DFT results

crystal & symmetry & system & method & remark & result & expt. \\
\hline
CdTe & P63/mmc & - & AM05 & - & average electron speed at the Fermi level 4.587 10⁵ m/s & - \\
SrPbZr2O6 & Pmm2 & - & LDA & - & calculated bandgap 3.33 eV & - \\
W₂Se₃S & - & 2D slab, under an in-plane biaxial strain of +4.8% & r2SCAN & - & CBM effective mass 0.28 m₀ & - \\
NbCr2Si6 & C222 & - & PBE & - & ΔE_f -0.36 eV atom⁻¹ & - \\
MAX-phase Ti₂CGe & - & - & PBE & - & density of states within about 0.2 eV of the Fermi energy 0.421 states/eV per atom & - \\
Al₂B₄N₅P & #8 & under biaxial strain of +0.8% in the (001) plane & rev-vdW-DF2 & - & volume 11.7 Å³ per atom & - \\
elpasolite Cs₂NaYF₆ & #225 & - & r2SCAN & - & calculated bandgap 8.10 eV & - \\
Zr2GeSiO8 & I-4 & -2% biaxial strain in the (001) plane & PBEsol & - & cell length a 4.702 Å; cell parameter along the c axis 10.69 Å; density 5.775 g/cm^3; nearest-neighbor distance averaged over all atoms 1.769 Å; shortest center-to-vertex distance in the O coordination polyhedron 1.651 Å; longest O bond length in the first coordination shell 1.755 Å & - \\
FeCoB₂ & #26 & uniaxial ε_[001] = +2.4%, ε_⊥ = 0 & PBE & - & magnetic moment 0.29 Bohr magnetons per atom & - \\
BaSrHf₂O₆ & #123 & under biaxial strain of -0.8% in the (110) plane & RPBE & doubtful & harmonic mean of the directional hole effective masses 1.344 m₀ & - \\
LiCaAgAl & #216 & - & SevenNet-l3i5 (machine-learned potential) & - & volume 20.1 Å³ per atom & - \\
WMoO₅ & #38 & +3.6% (001) biaxial strain, out-of-plane dimension fixed & PBEsol & - & calculated bandgap 0.00 eV & - \\
SnSiO4 & P2 & - & HSE06 & - & calculated bandgap 4.58 eV & - \\
rock-salt InN & Fm-3m & on the lattice of HfN & MACE-MPA-0 (machine-learned potential) & - & Hill-averaged shear modulus G_H 135.3 GPa; VRH Young's modulus 353.6 GPa; single-crystal elastic constant C11 496.4 GPa; single-crystal elastic constant C12 209.1 GPa; single-crystal elastic constant C44 129.9 GPa; polycrystalline Poisson's ratio ν (Hill average) 0.307 & - \\
WMoO₆ & #4 & - & PBE & - & calculated bandgap 1.17 eV & - \\
ε-Ag₃Sn & #59 & - & PBEsol & - & volume 18.1 Å³ per atom & volume = 18.49 Å³/atom (diffraction) \\
TaVW₂ & #47 & - & rSCAN & doubtful: it includes the strain energy of another functional's geometry & ΔE_f -0.06 eV atom⁻¹ & - \\
rutile VO₂ & - & - & PBEsol & - & density 4.768 g/cm^3; nearest-neighbor distance averaged over all atoms 1.906 Å; cell length a 4.538 Å; cell parameter along the c axis 2.804 Å; mean V-site bond distance (CN = 6) 1.910 Å & density = 4.65 g/cm³ (C4 (rutile type)), a = 4.54 Å (rutile, X-ray diffraction) \\
PbGeO3 & Pm-3m & +2% uniaxial strain along [001] & vdW-DF-cx & - & strain energy 2.886 meV atom⁻¹; uniaxial stress (tension positive) 3.819 GPa & - \\
InGaAlSb₃ & #156 & - & PBE & - & bulk modulus K 43 GPa & - \\
Ge5SiN8 & I-4 & - & PET-MAD-S 1.6 (machine-learned potential) & - & single-crystal elastic constant C44 171.2 GPa; polycrystalline Poisson's ratio ν (Hill average) 0.273; Vickers hardness (empirical model) 17.74 GPa; polycrystalline P-wave velocity 8.300 km s⁻¹; transverse sound velocity v_t of the polycrystalline aggregate 4.638 km s⁻¹; θ_D from elastic constants 692.6 K & - \\
Cu₂TlSe₂ & #139 & uniaxial ε_[100] = +3%, ε_⊥ = 0 & PET-OMat-S (machine-learned potential) & - & strain energy 3.863 meV atom⁻¹; uniaxial stress (tension positive) 1.871 GPa & - \\
Ge₃SSeTe & #156 & under biaxial strain of -0.75% in the (11-20) plane & LDA & - & volume 21.8 Å³ per atom & - \\
AuSi₂N₃ & #36 & under biaxial strain of +1.2% in the (100) plane & r2SCAN & - & strain energy 3.313 meV atom⁻¹; ⟨σ_∥⟩ (tension positive) 4.221 GPa & - \\